First-principles data

Crystal, Space group, Case, Theory, Remark, Result, lab value
CsSbO2, No. 15, -, optB88-vdW, -, computed direct band gap 2.447 eV, -
ordered AlP0.4As0.6, No. 44, on the lattice of Ga5P2As3, hybrid DFT (HSE06), -, computed direct band gap 2.165 eV, -
Pb2ZnSn2S5, No. 166, on the lattice of Pb2CdSn2S5, hybrid DFT (HSE06), -, computed direct band gap 0.554 eV, -
Ag2CaSnCl6, No. 146, on the lattice of Ag2PbSnCl6, PBE0, -, computed direct band gap 5.226 eV, -
ordered Ba0.25Sr0.75O, No. 221, "+2% biaxial strain in the (001) plane, other dimensions held", optB88-vdW, -, computed direct band gap 2.498 eV, -
LuO2, C2/m, -, DFT (LDA), -, computed direct band gap 3.728 eV, -
cubic Li3Sb, -, +3% biaxial strain in the (001) plane, hybrid DFT (HSE06), -, computed direct band gap 2.854 eV, "Li3Sb (Fm-3m): smallest direct gap 3.1 eV (film, optical)"
ordered Cd0.25Mg0.75O, No. 166, -, AM05, -, computed direct band gap 2.418 eV, -
Cs2Li2OIBr, No. 107, -, hybrid DFT (HSE06), -, computed direct band gap 3.075 eV, -
Ba4AsP11, P1, -, hybrid DFT (HSE06), -, computed direct band gap 2.194 eV, -
ordered Ga0.5Al0.5BN2, No. 38, -0.75% biaxial strain in the (001) plane, optB86b-vdW, -, computed direct band gap 3.312 eV, -
LiCa2AgBr6, No. 146, +3% uniaxial strain along [1-100], hybrid DFT (HSE06), -, computed direct band gap 4.539 eV; ΔE vs. the undeformed cell 1.770 meV/atom; uniaxial tensile stress (negative in compression) 0.639 GPa, -
AgScGeO4, I-4, -, PBE0, -, computed direct band gap 4.785 eV, -
Ca4N2Se, Cmcm, -, GW (G0W0@r²SCAN), -, computed direct band gap 1.749 eV, -
ScAl3N4, P3m1, -0.5% biaxial strain in the (0001) plane, DFT (PBEsol), -, computed direct band gap 2.962 eV, -
ordered Hg0.75Zn0.25S0.25Te0.75, No. 160, -, GW (G0W0@HSE06), -, computed direct band gap 0.589 eV, -
Mg2ZnO3, No. 71, +1.6% uniaxial strain along [001], r²SCANh, -, computed direct band gap 5.095 eV, -
LiAlCl4, No. 82, -, hybrid DFT (HSE06), -, computed direct band gap 7.496 eV, -
SnWMoS6, No. 8, -, SCAN+rVV10, -, computed direct band gap 0.657 eV, -
CaZnAsCl, R-3m, -, B3LYP, -, computed direct band gap 2.103 eV, -
Pb2HgSSe2, No. 156, on the lattice of Cd2HgSSe2, WC, "doubtful: a control may not isolate what it is meant to, or may not be quite as described", computed direct band gap 0.368 eV, -
CdO, Fm-3m, "+1.6% biaxial strain in the (001) plane, other dimensions held", HISS, doubtful, computed direct band gap 3.151 eV, "unstrained CdO (Fm-3m): smallest direct gap 2.28 eV (100 K, thermoreflectance)"
LaScIn2O6, No. 148, on the lattice of LaAlIn2O6, DSH, -, computed direct band gap 6.210 eV, -
In2SnS5, No. 1, on the lattice of In2SnSe5, mBJ, -, computed direct band gap 2.380 eV, -
Y2S2Se, No. 71, -, hybrid DFT (HSE06), -, computed direct band gap 3.151 eV, -
LN-type ZnTiO3, -, -4.5% uniaxial strain along [0001], mTASK, -, computed direct band gap 3.973 eV, unstrained ZnTiO3 (R-3): band gap 3.06 eV
Pb3SnS4, No. 38, -, r²SCAN0+SOC, -, computed direct band gap 1.879 eV, -
CsVCl6, F-43m, -, HSE12, -, computed direct band gap 2.574 eV, -
ordered In0.5Ga0.25Al0.25N, No. 156, -, r²SCAN+D4, -, computed direct band gap 0.838 eV, -
Rb2Ga2SiGe, P-6m2, +3% biaxial strain in the (0001) plane, hybrid DFT (HSE06), -, computed direct band gap 0.413 eV; ΔE vs. the undeformed cell 19.51 meV/atom; average of the two in-plane principal stresses (tension taken as positive) 3.230 GPa, -
NaSr2AcTe2Se2, No. 10, +2% uniaxial strain along [010], DD-r²SCANH, -, computed direct band gap 2.669 eV, -
NaLi2LaSb2, No. 164, -, rSCAN, -, computed direct band gap 1.186 eV, -